Simulation summary

TaYO₄ in Cmmm, No. 65 was studied in GGA-PBEsol, where its volume equals 13.1 Å³ per atom. When TaYO4 (P2/c) is measured, the volume is 12.22 Å³/atom (diffraction).
Within GGA-PBE, Sn₂Os₃La in P6/mmm, No. 191 is found to have a volume of 20.3 Å³ per atom.